hcp Sc (P63/mmc) by MACE-MPA-0 (machine-learned potential) -> Voigt–Reuss–Hill shear modulus 28.41 GPa, polycrystalline Young's modulus (Hill) 68.72 GPa, Poisson's ratio νH in the Hill approximation 0.210, polycrystalline longitudinal sound velocity 5.019 km s⁻¹, polycrystalline transverse sound velocity 3.042 km s⁻¹, θD from elastic constants 345.5 K [experiment: shear modulus 29.1 GPa (CRC handbook value), Young's modulus 75.2 GPa (α, hcp, 300 K), Poisson's ratio 0.279 (polycrystal, 295 K), longitudinal speed of sound 5.57 km/s (polycrystal, transducer transit time), transverse speed of sound 3.07 km/s (polycrystal, transducer transit time), Debye temperature 360 K (compiled low-temperature limit)]
CaTeO4 (I41/a) by r2SCAN -> Voigt–Reuss–Hill shear modulus 41.41 GPa, polycrystalline Young's modulus (Hill) 107.2 GPa, single-crystal elastic constant C11 164.9 GPa, single-crystal elastic constant C12 74.41 GPa, single-crystal elastic constant C13 45.02 GPa
MnCr2TiSe6 (R3) by PET-OMat-S (machine-learned potential) -> Voigt–Reuss–Hill shear modulus 31.58 GPa, polycrystalline Young's modulus (Hill) 80.88 GPa, single-crystal elastic constant C11 96.81 GPa, single-crystal elastic constant C12 42.16 GPa, single-crystal elastic constant C13 43.37 GPa, single-crystal elastic constant C33 102.0 GPa
Cd3ZnSe3Te (Pmm2) by r2SCAN -> Voigt–Reuss–Hill shear modulus 17.63 GPa, polycrystalline Young's modulus (Hill) 47.48 GPa, Poisson's ratio νH in the Hill approximation 0.347, polycrystalline longitudinal sound velocity 3.674 km s⁻¹, polycrystalline transverse sound velocity 1.779 km s⁻¹
HgInGa4S8 (P-42m) by PET-MAD-S 1.6 (machine-learned potential) (remark: doubtful: it relaxed to a cell whose proportions differ from the given one's by over 8%) -> Voigt–Reuss–Hill shear modulus 21.39 GPa, polycrystalline Young's modulus (Hill) 55.14 GPa, single-crystal elastic constant C11 65.51 GPa, single-crystal elastic constant C12 42.83 GPa, single-crystal elastic constant C13 28.37 GPa, single-crystal elastic constant C33 63.84 GPa
GeSi5 (R32) by GFN1-xTB (tight binding) -> Voigt–Reuss–Hill shear modulus 43.13 GPa, polycrystalline Young's modulus (Hill) 110.1 GPa, single-crystal elastic constant C11 146.8 GPa, single-crystal elastic constant C12 53.71 GPa, single-crystal elastic constant C13 42.54 GPa, single-crystal elastic constant C33 166.0 GPa
CdAl2O4 (cadmium aluminate) (Imma) by PET-OMat-S (machine-learned potential) -> Voigt–Reuss–Hill shear modulus 78.90 GPa, polycrystalline Young's modulus (Hill) 205.6 GPa, Poisson's ratio νH in the Hill approximation 0.303, polycrystalline longitudinal sound velocity 7.472 km s⁻¹, polycrystalline transverse sound velocity 3.970 km s⁻¹, θD from elastic constants 595.4 K
Mo2RuTe4 (P-1) by PET-OMat-S (machine-learned potential) -> Voigt–Reuss–Hill shear modulus 23.62 GPa, polycrystalline Young's modulus (Hill) 59.20 GPa, Poisson's ratio νH in the Hill approximation 0.253, polycrystalline longitudinal sound velocity 3.109 km s⁻¹, polycrystalline transverse sound velocity 1.787 km s⁻¹, θD from elastic constants 200.1 K